First-principles data

At the MACE-MPA-0 (machine-learned potential) level, Pt3Cu4 [#146] shows an energy of formation of -0.11 eV per atom. According to BLYP, a neutral Sn vacancy (site 1 of 3) in Ni2Au3CuSn6 [P-3m1] (36-atom cell, from the pure elements) (remark: doubtful: it includes the strain energy of another functional's geometry) has a defect formation energy of 0.05 eV. According to HSE06 hybrid DFT, the (0 0 1) face of BeTlBr3 [#12] (5.4 Å film) has a computed smallest direct gap of 4.931 eV. According to HISS, the (1 0 0) face of InAl4N5 [#82] (14.2 Å film) has a computed band gap of 2.69 eV. As measured, Al0.8In0.2N (alloy, P63mc) has a band gap of 4.24 eV (film, along c, 300 K, spectroscopic ellipsometry). According to HISS, the (11-20) face of La2IrAg [#166] (8.4 Å film) has a density of states within about 0.2 eV of the Fermi level of 0.393 states/eV per atom. According to MACE-MPA-0 (machine-learned potential), LaFeCoAsN [#36] has an energy of formation of -0.74 eV per atom. According to HSE12s, the (1 0 0) face of Ta2Si [#62] (16.8 Å film) has a computed band gap of 0.00 eV. In the lab, bulk Ta2Si (I4/mcm) shows a band gap of 0 eV (metallic, no gap). According to AK13, a neutral Al vacancy (next to 4 As) in Al3As2Sb [P63mc] (48-atom cell) (remark: doubtful: the moment doesn't fit the electron count, so bands are partly filled on this k-mesh) has a net spin moment of the cell of 2.109 μB and a largest spin moment on one atom of 0.251 μB. At the DFT (PBEsol) level, Pt2AuCu9 [#123] shows a density of states within about 0.4 eV of the Fermi level of 0.346 states/eV per atom. According to vdW-DF-cx, a substitutional vanadium impurity at the Si site in C40 WSi2 (1 in 18) (remark: doubtful: the moment doesn't fit the electron count, so bands are partly filled on this k-mesh) has a net spin moment of the cell of 0.831 μB and a largest spin moment on one atom of 0.643 μB. According to BEEF-vdW, a substitutional Sn impurity at the Si site in CaLaGaSi [#38] (1 in 7) has a density of states within about 0.4 eV of the Fermi level of 0.565 states/eV per atom. According to DFT (PBEsol), a neutral Sb-on-Mn antisite defect (site 2 of 2) in Mn3Pd12Sb [#123] (32-atom cell, from the pure elements) has a defect formation energy of -0.97 eV.